Computed values

At the TPSS level, PbSb₂Te₄ (No. 119) (remark: doubtful: it includes the strain energy of another functional's geometry) shows an E_form of -0.08 eV per atom.
At the WC level, MoTaW₂ (No. 10) (remark: doubtful: it includes the strain energy of another functional's geometry) shows an E_form of -0.09 eV per atom.
According to SCAN, O₄TaW (No. 47) (remark: doubtful: it includes the strain energy of another functional's geometry) has an E_form of -2.36 eV per atom.
According to RPBE, a sheet of Mo₂S₃Se has an E_form of -0.77 eV per atom.
According to MS2, BaHf₂O₆Pb (No. 123) (remark: doubtful: it includes the strain energy of another functional's geometry) has an E_form of -3.09 eV per atom.
According to GGA-PBEsol, HfSi₄VW₂ (No. 6) has an E_form of -0.32 eV per atom.
At the MACE-MPA-0 (machine-learned potential) level, AgO₈S₂Y (No. 38) shows an E_form of -1.88 eV per atom.
According to GGA-PBEsol, Cd₃MgO₄ (No. 38) has an E_form of -1.40 eV per atom.
At the GGA-PBE level, As₂Co₇P₅ (No. 36) shows an E_form of -0.45 eV per atom.
According to rVV10, NbS₂Te₂W (No. 156) (remark: doubtful: it includes the strain energy of another functional's geometry) has an E_form of -0.50 eV per atom.
According to GGA-PBE, Pt3Al (Pm-3m) has an E_form of -0.67 eV per atom. Measurements on Pt3Al (P4/mbm) find a formation enthalpy of -280 kJ/mol (quoted from the de Boer 1988 and Pretorius 1991 compilations).
According to GGA-PBEsol, CO₈Si₂Sn (No. 44) has an E_form of -1.81 eV per atom.
At the SevenNet-0 (machine-learned potential) level, ScNb2VB4 (P1) (P1 order with 50% unlike pairs) shows an E_form of -0.73 eV per atom.
According to GGA-PBEsol, Nb2MoO6 (P42/mnm) has an E_form of -2.44 eV per atom.
According to GGA-PBE, SeTe₃Ti₂ (No. 164) (remark: doubtful: it includes the strain energy of another functional's geometry) has an E_form of -0.70 eV per atom.
At the PET-MAD-S 1.6 (machine-learned potential) level, N₂NbTa (No. 8) shows an E_form of -1.13 eV per atom.